[r²SCAN] Sc-Co-Ni-Zn compound Sc₆CoNi₃Zn₂ (I4mm, #107), +1.6% isotropic strain within the (001) plane (remark: without LO-TO splitting): top zone-centre optical mode = 276 cm^-1
[MACE-MPA-0 (machine-learned potential)] Fe-Co compound Fe₂Co (I4/mmm, #139), 8 GPa (remark: without LO-TO splitting): top zone-centre optical mode = 286 cm^-1
[HISS] RbCdClBr2 (P21/m): calculated Eg = 4.8 eV
[PET-OMat-S (machine-learned potential)] indium sulfide (In₂S) (Cmcm, #63): cell volume per atom = 26 Å^3/atom
[vdW-DF3-opt1] Sr-Pd-Al compound Sr₂PdAl₃ (P6̄m2, #187): cell volume per atom = 26 Å^3/atom
[GGA-PBEsol] Ni9CdIn2 (P-3m1): heat of formation = 0.0 eV per atom
[r2SCAN+SOC] zincblende SiGe: cell volume per atom = 21 Å^3/atom
[HSE] aluminum gallium arsenide (Al₂GaAs₃) (R3, #146), keeping the Al₂GaP₃ lattice: calculated Eg = 2.0 eV
[SevenNet-l3i5 (machine-learned potential)] WGe (P213), -1.5% uniaxial strain along [111]: frequency of the lowest Γ-point optical mode (negative values denote imaginary frequencies) = 51.46 cm^-1
[GGA-PBEsol] Ge5C (Imm2): heat of formation = 0.3 eV per atom
[HSE] Rb₂K₃NaO₂Te (Pmm2, #25) (remark: doubtful: it includes the strain energy of another functional's geometry): heat of formation = -1.0 eV per atom
[GGA-PBEsol] Ba₃Sb₂O₈ (R3̄m, #166), -2.4% isotropic strain within the (0001) plane: frequency of the lowest Γ-point optical mode (negative values denote imaginary frequencies) = -54.85 cm^-1
[r²SCAN] AlB4N5 (I-4m2), at 5 GPa: frequency of the lowest Γ-point optical mode (negative values denote imaginary frequencies) = 256.7 cm^-1, κl,avg (300 K) = 261.9 W/mK, lattice thermal conductivity κ⊥ (normal to c) at room temperature = 319.9 W/mK, κl,avg (300 K, no isotope scattering) = 307.4 W/mK
[HSE] Mg₅TeSe₄ (Immm, #71): calculated direct band gap = 1.673 eV
[mBEEF] HfSn3Zr4N2 (Fmmm): calculated Eg = 0.0 eV
[LDA] Sn-Cu compound SnCu (R3̄m, #166): heat of formation = 0.2 eV per atom
[LDA] CaTaNO₂ (P4mm, #99) (remark: doubtful: it includes the strain energy of another functional's geometry): heat of formation = -2.7 eV per atom
[GGA-PBEsol] ZnHfO3 (R3c), +0.75% uniaxial strain along [1-100]: static dielectric constant = 31
[GGA-PBEsol] indium gallium arsenide (InGa₄As₅) (I4̄, #82): cell volume per atom = 24 Å^3/atom
[LDA] MgHgZnSSe₂ (Cc, #9): cell volume per atom = 24 Å^3/atom
[GGA-PBEsol] yttrium silver oxide (YAgO) (P4/nmm, #129): elastic stiffness constant C33 = 115.9 GPa, elastic stiffness constant C44 = 15.06 GPa, polycrystalline Poisson's ratio ν (Hill average) = 0.328, aggregate compressional wave velocity VP = 4.253 km/s, isotropic aggregate VS = 2.153 km/s, θD^el = 274.9 K
[HSE] HfMoGe (Pnma), -1% biaxial strain in the (010) plane: calculated Eg = 0.0 eV
[r2SCAN+rVV10] MnV3Se8 (P-3m1): calculated Eg = 0.0 eV
[r²SCAN] La-Ru-In compound LaRuIn₅ (P4/mmm, #123): bulk resistivity at room temperature = 19 μΩ-cm
[r²SCAN] CsTlY2Se4 (P-6m2): frequency of the lowest Γ-point optical mode (negative values denote imaginary frequencies) = 35.60 cm^-1, κl,avg (300 K) = 1.596 W/mK, lattice thermal conductivity κ⊥ (normal to c) at room temperature = 2.005 W/mK, c-axis lattice thermal conductivity at room temperature = 0.779 W/mK, κl,avg (300 K, no isotope scattering) = 1.606 W/mK
[r²SCAN] corundum-type V₂O₃ (R3̄c, #167): electronic density of states near the Fermi level (within about 0.4 eV) = 0.479 states/eV per atom, spin polarization near the Fermi level = 99.14 %, maximum local spin moment = 1.660 Bohr magnetons; vs experimental value: ordered moment = 1.2 μB (for V)
[PET-OMAD-S (machine-learned potential)] fluorite-type PtSn2 (Fm-3m): cell volume per atom = 22 Å^3/atom; vs experimental value: volume = 22.19 Å³/atom (diffraction)
[GGA-PBEsol] ZnSiSb₂ (I4̄2d, #122): hole conductivity effective mass (directional harmonic mean) = 0.088 m_e, VRH shear modulus G = 32.12 GPa, Young's modulus (Voigt–Reuss–Hill average) = 81.07 GPa, elastic stiffness constant C11 = 86.64 GPa, elastic stiffness constant C12 = 41.39 GPa
[GGA-PBEsol] Sb₂CrO₂Se₃ (I4/mmm, #139): bulk modulus B = 87 GPa
[HSE06+BSE] ilmenite-type MgGeO3 (R-3), -0.5% uniaxial strain along [0001]: refractive index n at 589 nm with electron-hole interaction = 1.907; vs experimental value: unstrained MgGeO3 (phase not stated): refractive index = 1.755 (at 589 nm, middle principal value)
[r²SCAN] CoAsS (Pmn21), +2.4% shear strain between [010] and [001]: frequency of the lowest Γ-point optical mode (negative values denote imaginary frequencies) = 161.4 cm^-1
[RS-DDH] GdGa3O6 (R3), +2.4% uniaxial strain along [0001]: calculated Eg = 4.8 eV